DFT results

DFT-PBEsol predicts that CoSn (P21/m, no. 11) (in the unit cell of AuSn) has a lowest optical phonon frequency at Γ (imaginary shown as negative) of 38.85 cm^-1.
vdW-DF3-opt2 gives Sn2Si3Ge3 (Cm, no. 8) a mixing energy relative to SnSi3 and SnGe3 in the Cm structure of -5.501 meV/atom.
DFT-r2SCAN predicts that TiV5W2 (I4/mmm, no. 139) has a phonon-limited basal-plane resistivity at room temperature of 22.26 μΩ·cm, a phonon-limited resistivity along the c axis at room temperature of 21.58 μΩ·cm, a λ of 0.967 and an average distance an electron travels between collisions at room temperature of 2.572 nm.
PBEsol+DMFT predicts that TiGeSi (C2/c, no. 15) has a largest lasting magnetic moment of any d shell in the paramagnetic regime of 0.074 Bohr magnetons, a max. instantaneous d moment of 1.636 Bohr magnetons and a QP mass enhancement of 1.104.
SevenNet-l3i5+D3(BJ) (machine-learned potential) gives BaSrCa2Ge2 (Pmn21, no. 31) (remark: without LO-TO splitting) a highest phonon wavenumber at q = 0 (without LO–TO splitting) of 179 cm^-1.
r²SCAN+D3(BJ) predicts that Al6P2AsSb3 (P3m1, no. 156) has a hole effective mass (harmonic mean over directions) of 0.304 m₀.
evGW0@r²SCAN predicts that magnesium telluride (F-43m, no. 216) has a calculated band gap Eg of 4.1 eV. When it is measured, the band gap is 3.6 eV.
SCAN0 predicts that SiSn (P-6m2, no. 187) (remark: doubtful: the cell may not be fully relaxed) has a V/N of 27 Å3/atom.
rVV10+SOC predicts that Pb2CdS3 (Immm, no. 71) has a calculated direct band gap of 0.795 eV.
PET-MAD-S 1.6+D3(BJ) (machine-learned potential) gives FrK4Br5 (Immm, no. 71) (remark: without LO-TO splitting) a highest phonon wavenumber at q = 0 (without LO–TO splitting) of 137 cm^-1.
DFT-HSE06 predicts that MgHg2S3 (Cc, no. 9) (uniaxial [010] strain of +2.4%) has a calculated direct band gap of 1.545 eV, an energy difference ΔE with respect to the unstrained lattice of 2.331 meV/atom and a uniaxial normal stress (compression negative) of 1.263 GPa.
rVV10 gives Sb5AsP6 (P31m, no. 157) an electronic density of states near the Fermi level (within about 0.4 eV) of 0.184 states/eV per atom, a GH of 15.37 GPa, a polycrystalline Young's modulus (Hill) of 38.16 GPa, an ω_max(Γ) of the simulation cell of 343.6 cm^-1, a mixing energy relative to AsP and SbP in the P-3m1 structure of 5.248 meV/atom and a polycrystalline Poisson's ratio ν (Hill average) of 0.241.
MACE-MPA-0 (machine-learned potential) gives Ta2V4C3N3 (P3m1, no. 156) a bulk modulus B0 of 239 GPa.
DFT-HSE06 gives BeCd3STe3 (R3m, no. 160) a calculated direct band gap of 1.216 eV and a hole effective mass (harmonic mean over directions) of 0.286 m₀.
DFT-r2SCAN predicts that Y2SbSe (R-3m, no. 166) (remark: without LO-TO splitting) has a highest phonon wavenumber at q = 0 (without LO–TO splitting) of 188 cm^-1.
DFT (LDA) predicts that SnTe2 (I4/mmm) has an electronic density of states near the Fermi level (within about 0.2 eV) of 0.613 states/eV per atom.